Simulation summary

formula	symmetry	system	functional	remark	volume [Å³ per atom]	expt.
MnVO2S2	Pm	at 12 GPa	PET-OMat-S (machine-learned potential)	doubtful: it relaxed to a cell whose proportions differ from the given one's by over 8%	13	-
Fe	Fm-3m	-	GGA-PBE	-	10	Fe (Im-3m): volume 11.77 Å³/atom (300 K, diffraction)
simple cubic tin	-	-	DFT-LDA	-	27	Sn (I41/amd): volume 27.05 Å³/atom (diffraction)
HfTaC2	R-3m	-	SevenNet-0 (machine-learned potential)	-	12	-
Pb2Zn3P2O2	I4/mmm	-	PET-OMat-S+D3(BJ) (machine-learned potential)	-	17	-
WSnS4	P-6m2	-	rev-vdW-DF2	-	20	-
Ga5BAs6	P3m1	-	PET-OMat-S (machine-learned potential)	-	22	-
ordered CdS0.5Se0.5	R-3m	-	GGA-PBEsol	-	21	-
NbMoSe3Te	P3m1	-	optB88-vdW	-	23	-
WSeO6	Pmm2	-	GGA-PBEsol	-	13	-
Hf2WVO8	C2/m	-1% biaxial strain in the (001) plane	MACE-MPA-0 (machine-learned potential)	-	12	-
magnesium antimonide	Pn-3m	-	DFT-LDA	-	29	Mg3Sb2 (P-3m1): volume 26.18 Å³/atom (diffraction)
MnIn2O4	Fd-3m	+1.5% biaxial strain in the (001) plane	GGA-PBE	-	14	-
Co3Ni3PdZn	P4mm	biaxially strained by -1% in the (110) plane	GGA-PBEsol	-	11	-
alpha-tellurium dioxide	-	[110] axis strained uniaxially by -1.2%	PET-OMAD-S (machine-learned potential)	-	14	unstrained TeO2 (P41212): volume 14.70 Å³/atom (diffraction)
Sn2PbSi5	Cmm2	-	GFN1-xTB (tight binding)	-	26	-
K2WF4Cl2	P4/mmm	-	GGA-PBE	-	22	-
AuAgMg2	Fm-3m	-	GGA-PBEsol	-	17	-
CdMnO2	R-3m	-	GGA-PBE	not the ground state	12	-
C15 TaCo2	Fd-3m	-	GGA-PBE	-	13	volume 12.59 Å³/atom (diffraction)
ordered GaTa0.5Nb0.5N2	P3m1	P3m1 configuration, 20% heteroatomic pairs	MACE-MPA-0 (machine-learned potential)	-	13	-
face-centered cubic magnesium	-	-	GGA-PBEsol	-	23	Mg (P63/mmc): volume 23.79 Å³/atom (diffraction)
Si2CGe	P3m1	at p = 8 GPa	GFN1-xTB (tight binding)	doubtful: it relaxed to a cell whose proportions differ from the given one's by over 8%	16	-
CrTaTe4	Cmmm	-	SevenNet-l3i5 (machine-learned potential)	-	29	-
RuCo2Si6	P-3m1	-	r²SCAN	-	13	-
VOSe	Cmmm	[100] axis strained uniaxially by -3.6%	GGA-PBEsol	-	14	-
TiTa2W3	P2/m	biaxially strained by +2.4% in the (100) plane	optB88-vdW	-	17	-
Cs2RbI3	I4/mmm	+3% uniaxial strain along [001]	PBE+D3(BJ)	-	56	-
RbOs2O6	Fd-3m	biaxially strained by +3% in the (001) plane	PET-OMat-S (machine-learned potential)	-	16	unstrained RbOs2O6 (Fd-3m): volume 14.37 Å³/atom (300 K, diffraction)
sodium niobate	R3m	biaxially strained by +2.4% in the (0001) plane	MACE-MPA-0 (machine-learned potential)	-	14	unstrained NaNbO3 (Pbcm): volume 11.92 Å³/atom (diffraction)
ordered Sn0.0625Ge0.3125Si0.625	P1	[010] axis strained uniaxially by -1.2%	GFN1-xTB (tight binding)	-	23	-
wurtzite cadmium telluride	P63mc	-	GGA-PBE	-	36	CdTe (F-43m): volume 34.01 Å³/atom (diffraction)